DFT results

Q: What does DFT-HSE06 give for Al₄TiO₈ [C2/m, No. 12]?
A: The calculated smallest direct gap is 4.28 eV, the density ρ is 3.58 g/cm³ and the energy above the lowest-energy combination of other phases is 18 meV per atom.

Q: What does DFT-r2SCAN give for a Zn₂Si₂Sb₃P(111̄) slab [C2, No. 5]?
A: The specific surface energy is 0.65 J/m^2.

Task: estimate the DFT-PBEsol result for Pr₂CoAl₄Si₂ [I4/mmm, No. 139] (compare: mixture) (remark: 4f levels left out).
Answer: PBEsol equilibrium volume 18.81 Å^3/atom and PBEsol formation enthalpy ΔHf at 0 K -0.609 eV/atom

Q: What does r²SCAN+rVV10 give for Hf₃N [R3̄c, No. 167]?
A: The bulk modulus K is 163 GPa.

Q: What does DFT-r2SCAN give for a SrNiIn₄(112) slab [Cmcm, No. 63] (remark: on (112), N next to Ni and Sr, H to In and Ni)?
A: The EFS(NH₃ dissociation, adjacent fragments, r²SCAN) is -0.66 eV.

Q: What does DFT-r2SCAN give for K2MnP2 [Ibam]?
A: The shear modulus is 10 GPa and the elastic modulus is 26 GPa.

Task: estimate the DFT-r2SCAN result for low clinoenstatite magnesium metasilicate (remark: without LO-TO splitting).
Answer: highest Γ-point phonon frequency 1151 1/cm
When MgSiO3 (R-3) is measured, the highest zone-centre phonon is 802 cm⁻¹ (powder, 293 K, Raman spectroscopy).

Task: estimate the DFT-HSE06 result for Y₂ZnSe [Cmcm, No. 63].
Answer: calculated E_gap 0.00 eV

Q: What does r²SCAN+rVV10 give for Mg₃Pd₄Si [P4/mmm, No. 123]?
A: The Wulff-averaged surface energy is 1.31 J/m^2, the Wulff shape flatness is 1, the Wulff shape elongation is 1.01, the sphericity of the equilibrium crystal shape is 0.92 and the ΔEf (5 nm particle) is -0.465 eV/atom.

Task: estimate the RPBE result for a NiPdP(112̄1) slab [P6̄2m, No. 189].
Answer: oxygen adsorption energy calculated with the RPBE functional 0.48 eV, nitrogen adsorption energy calculated with the RPBE functional 0.97 eV and difference in energy of adsorption (N minus O) at the GGA-RPBE level 0.489 eV

Task: estimate the r²SCAN+rVV10 result for the (112) surface of K2Sb4S7 [C2/c].
Answer: specific surface energy 0.35 J/m^2

Q: What does r²SCAN+rVV10 give for Rb2ZnGeTe4 [I-42m]?
A: The density ρ is 5.09 g/cm³, the energy above the lowest-energy combination of other phases is -8 meV per atom and the cohesive energy (E_coh) is 2.90 eV/atom.